## LiH$_3$O$_2$ [#12]
r2SCAN+D3(BJ) results
cell length a: 7.250 Å
lattice constant b: 8.197 Å
unit cell dimension c: 3.121 Å
observed: a = 7.37, b = 8.26, c = 3.19 Å (diffraction, on the paper's own axes)

## trinickel silicide [#221]
HSE06 results
average DOS within approximately ±0.4 eV of the Fermi level: 0.411 states/eV per atom

## Au$_3$Zn [#221]
r2SCAN results
average volume per atom: 17 Å3/atom
observed: Au3Zn (Cmce): volume 16.26 Å³/atom (diffraction)

## (100) K$_2$CdSnS$_4$ surface [#5], 10.6 Å film
r2SCAN+D3(BJ) results
surface energy γ: 0.4 J m⁻²

## InMnVF6 [P312], (11-20) surface, 11.0 Å film
r2SCAN results
surface energy γ: 0.3 J m⁻²

## InAl$_5$Sb$_6$ [#156], Sn-on-In substitution (SnIn), 1 in 4
vdW-DF2 results
remark: doubtful: it includes the strain energy of another functional's geometry
substitutional energy: 0.8 eV

## TaPt$_2$Se$_6$ [#164], vanadium-on-Ta substitution, 1 in 4
PET-OMat-S (machine-learned potential) results
remark: doubtful: it includes the strain energy of another functional's geometry
substitutional energy: 0.0 eV

## Hf10VSnSb4 [C2]
rev-vdW-DF2 results
average DOS within approximately ±0.4 eV of the Fermi level: 0.809 states/eV per atom

## (100) W$_7$Mo$_5$ surface [#12], 13.3 Å film
EAM (force field) results
surface energy γ: 2.3 J m⁻²

## (100) B$_2$NP surface [#31], 12.9 Å film
HSE06 results
calculated band-gap energy: 1.9 eV

## Ti4Co3NiSi4 [Pm]
LDA results
calculated band-gap energy: 0.0 eV

## ScAuAg [#123]
HSE06 results
remark: doubtful: it includes the strain energy of another functional's geometry
formation energy: -0.6 eV per atom

## RbVN$_2$ [#227]
DSH results
calculated largest gap near E$_F$: 1.500 eV
calculated energy of the lowest unoccupied state relative to the highest occupied state: 1.500 eV

## Co$_2$Pd$_2$Ni$_5$, film, in (100) orientation,, about 10 Å thick (on the ordered crystal's own axes), with Pt for the outermost Co
BEEF-vdW results
total magnetic moment per atom: 0.7 μB/atom

## Ba5SrTiO8 [Immm]
HSE06 results
volumetric mass density: 5.410 g/cm^3
⟨d$_{NN}$⟩: 2.346 Å
cell length a: 7.378 Å
lattice constant b: 7.539 Å
unit cell dimension c: 10.49 Å
average distance from Sr to its 6 nearest neighbors: 2.619 Å

## (10$\bar{1}$0) Mg$_5$Zn surface [#155], 9.2 Å film
LDA results
work function: 3.8 eV